Calculated properties

According to GGA-PBE, ZrScF6 [Fm-3m] has a volume of 18.0 Å³/atom.
At the r²SCAN level, K2ICl [P4/mmm] shows a volume of 33.2 Å³/atom.
According to GGA-PBE, Pd3Sc4Li3 [P4/mmm] has a volume of 19.1 Å³/atom.
At the r²SCAN level, IrZnGe [P4/nmm] shows a volume of 15.9 Å³/atom.
According to r²SCAN, OsTaGe [Ima2] has a volume of 15.5 Å³/atom.
According to GGA-PBE, BaI2O6 [C2/c] has a volume of 19.8 Å³/atom.
According to r2SCAN+U, NbCoF6 [P-1] has a volume of 13.8 Å³/atom.
According to r2SCAN+D4, C4H10O3Se3 [P1] has a volume of 12.3 Å³/atom.
According to r²SCAN, IrScS3 [Pnma] has a volume of 17.4 Å³/atom.
According to HSE, CaSrGe [Pnma] has a volume of 30.9 Å³/atom. Experiment gives it a volume of 30.77 Å³/atom (diffraction).
At the HSEsol level, CdNa2I4 [I-42m] shows a volume of 46.3 Å³/atom.
At the r2SCAN+U level, CrLi2F4 [C2/m] shows a volume of 11.1 Å³/atom.
At the r²SCAN level, K4Al3Si3O12Br [P-43n] shows a volume of 17.6 Å³/atom.
According to r²SCAN, AlAuBa2Si2 [P-6m2] has a volume of 27.8 Å³/atom.
According to r2SCAN+rVV10, CoRbO2 [P4/nmm] has a volume of 15.0 Å³/atom.
At the r2SCAN+U level, PtMn3Ca4O12 [P21/c] shows a volume of 10.7 Å³/atom.
According to r²SCAN, TaCuF6 [Fm-3m] has a volume of 17.1 Å³/atom.
At the r²SCAN level, inverse Heusler Mn2CoSi [F-43m] shows a volume of 11.2 Å³/atom.
At the r²SCAN level, NiYbGe [Pnma] shows a volume of 17.2 Å³/atom.
At the r2SCAN+U level, VMn2O6 [P-1] shows a volume of 11.8 Å³/atom.
At the GGA-PBE level, ZnCs4O3 [C2/c] shows a volume of 28.2 Å³/atom.
At the GGA-PBE level, PbAuLa [F-43m] shows a volume of 29.7 Å³/atom.
At the r²SCAN level, Al2LaCa [P21/m] shows a volume of 26.2 Å³/atom.
According to r²SCAN, ZrTeO4 [P2/c] has a volume of 14.6 Å³/atom.
According to r2SCAN+D4, hexagonal Ge2Sb2Te4Se has a volume of 30.4 Å³/atom.
At the r2SCAN+rVV10 level, SrCrF4 [Cmc21] shows a volume of 14.5 Å³/atom. Measurements on SrCrF4 (I4/mcm) find a volume of 14.64 Å³/atom (diffraction).
According to GGA-PBE, MgEu2SiO6 [Fm-3m] has a volume of 10.8 Å³/atom.
According to r2SCANh, BeLi2Cl4 [I-42m] has a volume of 21.7 Å³/atom.
At the r²SCAN level, HgBiS2Br [C2/m] shows a volume of 26.3 Å³/atom.
According to r2SCAN+U, MgV2O6 (magnesium metavanadate) [I4/mmm] has a volume of 27.6 Å³/atom. Experiment gives MgV2O6 (C2/m) a volume of 11.28 Å³/atom (diffraction).
According to GGA-PBE, TiHf4N4Cl [P-3m1] (treated as non-magnetic) has a volume of 13.7 Å³/atom.
At the r²SCAN level, Cu2CaSr2Tl2O8 [I4/mmm] shows a volume of 13.8 Å³/atom.